Calculated properties

nonacobalt octasulfide (space group I4/mmm, #139), point defect $\mathrm{Cu_{Co}}$ (6-fold site), 1/18 substitution; r2SCAN; substitution energy: 1.15 eV
InAlPSb (space group P3m1, #156); PBEsol; lattice constant a: 4.248 Å; lattice constant c: 6.967 Å
WPN (space group P3m1, #156); RPBE; bulk modulus: 239 GPa
lacunar spinel GaNb$_4$Se$_8$; PBEsol (remark: doubtful); density of states within about 0.4 eV of the Fermi level: 0.470 states/eV per atom
Ru$_3$Co (space group Imm2, #44); PBEsol; net moment: 0.17 μB per atom
cristobalite-type germanium dioxide(001) surface (space group P4$_1$2$_1$2, #92), 7.3 Å slab; HSE06@PBE; calculated band gap: 3.90 eV [lab value: bulk GeO2 (amorphous): optical gap = 5.6 eV (absorption edge, fused glass)]
CdMgW$_2$O$_8$ (space group P2, #3), point defect $\mathrm{Mg_{W}}$ (q = 0) (4-fold site), 24-site supercell; LDA; net spin moment of the cell: 4 μB; largest spin moment on one atom: 0.884 μB
Sc2AlN3 (space group C2/m); PBEsol; lowest optical phonon at the zone centre (negative if imaginary): 166.2 cm⁻¹
dimolybdenum nitride (space group R$\bar{3}$m, #166); PET-OMat-S (machine-learned potential); volume: 12.1 Å³ per atom [lab value: Mo2N (I41/amd): volume = 11.76 Å³/atom (diffraction)]
In$_3$P$_2$As(010) surface (space group Imm2, #44), 6.4 Å slab; MS2; electron affinity: 4.56 eV
ZrPtGe$_2$ (space group Pmn2$_1$, #31); PET-OMat-S (machine-learned potential); shear modulus (Hill average): 27.76 GPa; Young's modulus (Hill average): 77.02 GPa
cubic spinel cadmium indate; SevenNet-0+D3(BJ) (machine-learned potential); volume: 14.2 Å³ per atom [lab value: volume = 13.75 Å³/atom (diffraction)]
Bi$_4$Sb$_2$Te$_9$, point defect $\mathrm{Pb_{Sb}}$ in a sheet, 1/4 substitution; PBEsol; substitution energy: 0.07 eV
ordered Al0.25In0.25Ga0.5Sb0.5As0.5 (space group Pm, monoclinic); PBEsol; density: 5.184 g/cm³; mean distance to the nearest neighbour: 2.542 Å; lattice constant a: 6.992 Å; lattice constant b: 4.217 Å; lattice constant c: 7.329 Å; β of the conventional cell: 90.24 °
BaPtP (space group P2$_1$3, #198), point defect $\mathrm{V_{P}}$ (q = 0), 24-atom supercell, referenced to the pure elements; r2SCAN; defect formation energy: 2.79 eV
GaAl$_4$P$_2$Sb$_3$ (space group R3m, #160); PBEsol; shear modulus (Hill average): 34.09 GPa; Young's modulus (Hill average): 86.64 GPa; elastic constant C11: 113.5 GPa; elastic constant C12: 39.15 GPa; elastic constant C13: 33.94 GPa
Mo$_3$TeSe$_5$, 2D form; PBEsol; calculated band gap: 1.44 eV
AgAl$_5$(100) surface (space group C2/m, #12), 7.1 Å slab; PW91 (remark: doubtful: it includes the strain energy of another functional's geometry); surface energy: 0.75 J/m²
GeSSe (space group Pc, #7); LDA; volume: 23.7 Å³ per atom
Ga3AsSb2 (space group Imm2), (100) surface, 8.4 Å film; PBEsol; mean distance to the nearest neighbour: 2.518 Å; distance between the film's outermost nuclei: 7.014 Å; shortest distance between two atoms: 2.440 Å
TaWSi$_4$(100) surface (space group C2/m, #12), 4.0 Å slab; PBE; mean distance to the nearest neighbour: 2.548 Å; distance between the film's outermost nuclei: 2.508 Å; shortest distance between two atoms: 2.508 Å
Rh$_5$PtB$_6$ (space group R32, #155), point defect $\mathrm{V_{Rh}}$ (q = 0) (site 2 of 2), 24-atom supercell, referenced to the pure elements; PET-MAD-S 1.6 (machine-learned potential); defect formation energy: 2.84 eV
potassium hexafluororhodate(IV), (10$\bar{1}$0) surface slab, around 10 Å in thickness; r2SCAN; electron affinity: 5.33 eV
HfIrSi$_2$ (space group Pmn2$_1$, #31); PET-OMat-S (machine-learned potential); shear modulus (Hill average): 53.89 GPa; Young's modulus (Hill average): 146.6 GPa